DFT results

Formula  Space group  Case  Method  Result  expt.
half-Heusler MgAuSn  F-43m  +2.4% uniaxial strain along [110]  PBEsol  average volume per atom 22 Å3/atom  unstrained MgAuSn (F-43m): volume = 21.95 Å³/atom (diffraction)
monoclinic MnSb2S4  -  -  LDA+U  maximum site-projected spin moment 4.342 μ_B  -
WMo3N2  Imm2  -  PET-OMat-S (machine-learned potential)  average volume per atom 12 Å3/atom  -
In4B4As3Bi5  Pmm2  -  PBE+D3  electronic DOS in a window of about ±0.4 eV centered on the Fermi energy 0.376 states/eV per atom  -
In3Al2P5  R3m  -  GFN1-xTB (tight binding)  lowest optical-branch frequency at the BZ center (negative for an imaginary mode) 34.69 cm^-1  -
BiSbTe3  R3m  -  PBE+D3(BJ)  crystal density 7.287 g/cm3; mean NN distance 3.063 Å; lattice constant a 4.331 Å; lattice parameter c 30.04 Å; first-shell ⟨d⟩ at the Te site 3.118 Å  -
Sr2GaSbO6  Fm-3m  (110) biaxial strain, ε = +1%  PBEsol  strain-induced change in total energy 2.151 meV atom⁻¹; direction-averaged in-plane stress σip (positive for tension) 3.167 GPa  -
MoVS4  P-6m2  -2.4% biaxial strain in the (0001) plane  PBE+D3(BJ)  net magnetic moment μ 0.1 Bohr magnetons per atom  -